DFT results

crystal & space group & case & functional & remark & result & expt. \\
\hline
F1 O2 Ta1 & #74 & Nb$_\text{Ta}$ center, 1 in every 8 substituted & HSE06 hybrid DFT & - & calculated largest gap near E$_F$ 3.994 eV; calculated HOMO-LUMO gap 3.994 eV & undoped F1 O2 Ta1 (perovskite-type with empty A site, Pm-3m): band gap 4.1 eV (powder, diffuse reflectance) \\
K1 Na1 O6 Ru2 & #15 & Cs$_\text{K}$ center, 1 in every 4 substituted & revPBE0 & not the ground state & calculated largest gap near E$_F$ 3.158 eV; calculated HOMO-LUMO gap 3.158 eV; total spin magnetic moment of the cell 8 μ_B; maximum atom-resolved spin moment 0.490 μ_B & - \\